Calculated properties

Task: estimate the HSE06 result for MgScS2I (I-4m2).
Answer: theoretical band gap 3.16 eV

Q: What does GW (G0W0 from PBE) give for InGaAlAs3 (Imm2)?
A: The theoretical band gap is 0.97 eV.

Q: What does PBE give for B1 lanthanum monoarsenide (under uniaxial strain of +1% in the [111] direction)?
A: The theoretical band gap is 0.00 eV.

Task: estimate the GW (G0W0 from PBEsol) result for B₂AsSb (No. 156) ((0001) biaxial strain, ε = -1.6%).
Answer: theoretical band gap 1.08 eV

Q: What does HSE06@PBE give for Cs₃RbCl₄ (No. 65) (Cmmm chemical order, 33% hetero-pairs)?
A: The theoretical band gap is 6.21 eV.

Q: What does HSE06@PBE give for Li₂CdSiO₄ (No. 20) (under uniaxial strain of +0.5% in the [001] direction)?
A: The theoretical band gap is 4.43 eV.

Q: What does HSE06@PBE give for In₅AlP₆ (No. 115) (at 3 GPa)?
A: The theoretical band gap is 1.93 eV.

Q: What does r²SCAN+rVV10 give for TiSn₂S₆ (No. 164)?
A: The theoretical band gap is 0.63 eV.

Task: estimate the HSE06 result for orthorhombic GeS (Pnma).
Answer: theoretical band gap 1.95 eV
In the lab, it shows a band gap of 1.6 eV.

Task: estimate the GFN1-xTB (tight binding) result for 24R-SiC (R3m) (+0.75% biaxial strain in the (0001) plane).
Answer: theoretical band gap 2.08 eV
In experiments on unstrained SiC (24-layer polytype, R3m), the band gap is 2.73 eV (optical).

Q: What does PBEsol give for CoMnP (No. 189) (P6̄2m starting geometry)?
A: The theoretical band gap is 0.00 eV.

Q: What does PBE+D2 give for MoSeTe (P-6m2)?
A: The theoretical band gap is 0.52 eV.